First-principles data

formula & symmetry & system & theory & remark & result & expt. \\
\hline
zinc-blende ZnTe & - & - & PBE & - & calculated smallest direct gap 1.116 eV & band gap 2.26 eV (cubic, 300 K) \\
AuScGe & P6₃mc & at 2.5 GPa & PBEsol & doubtful & resistivity from phonons at 300 K (in the basal plane) 40.41 μΩ cm; resistivity from phonons at 300 K (along c) 116.4 μΩ cm; electron-phonon coupling constant λ 0.307; electrons' mean free path at 300 K 48.03 nm & AuScGe (P63mc) at ambient pressure: resistivity 60 μΩ cm (polycrystal, 300 K) \\
SrP & P-62m & - & HSE06 & - & calculated band gap 1.20 eV & - \\
AlCu₂Pt & Fm-3m & - & r²SCAN & - & volume 13.1 Å³ per atom & - \\
SnNi₂Mg & Fm-3m & - & r²SCAN & - & density of states within about 0.2 eV of the Fermi level 0.485 states/eV per atom; mean Fermi velocity 6.659 10⁵ m/s & - \\
Cr & Im-3m & at 6 GPa & PBEsol & - & bulk modulus 310 GPa & Cr (Im-3m) at ambient pressure: bulk modulus 160.2 GPa \\
rutile germanium(IV) oxide & - & +3% biaxial strain in the (100) plane & PET-OMAD-S (machine-learned potential) & - & volume 9.7 Å³ per atom & unstrained GeO2 (P42/mnm): volume 9.23 Å³/atom (diffraction) \\
L12 Ir₃Ta & Pm-3m & - & PBEsol & - & Poisson's ratio (Hill average) 0.235; longitudinal speed of sound in a polycrystal 5.579 km/s; transverse speed of sound in a polycrystal 3.284 km/s; elastic Debye temperature 442.7 K & - \\
fluorite-type cobalt disilicide & - & at 8 GPa & r²SCAN & - & density of states within about 0.2 eV of the Fermi level 0.309 states/eV per atom; mean Fermi velocity 8.064 10⁵ m/s; Drude plasma energy (mean over directions) 6.712 eV; resistivity times mean free path, ρλ (mean over directions) 9.120 10⁻¹⁶ Ω m² & CoSi2 (Fm-3m) at ambient pressure: plasma energy 5.8 eV (optical) \\
AlIn₂ScN₄ & Cmmm & - & PBEsol & without LO-TO splitting & highest zone-center phonon 645 cm⁻¹ & - \\
Ta (elemental tantalum) & Im-3m & - & PBEsol & - & highest zone-centre vibration of the computed cell 169.0 cm⁻¹; Poisson's ratio (Hill average) 0.353; longitudinal speed of sound in a polycrystal 4.200 km/s; transverse speed of sound in a polycrystal 2.004 km/s; elastic Debye temperature 257.7 K & Poisson's ratio 0.35 (bcc, soft annealed), longitudinal speed of sound 4100 m/s (bcc), transverse speed of sound 2036 m/s (293 K), Debye temperature 231 K (calorimetric, low-temperature limit, normal state) \\
Al₂GaPN₂ & P3m1 & - & PBEsol & - & elastic Debye temperature 549.5 K & - \\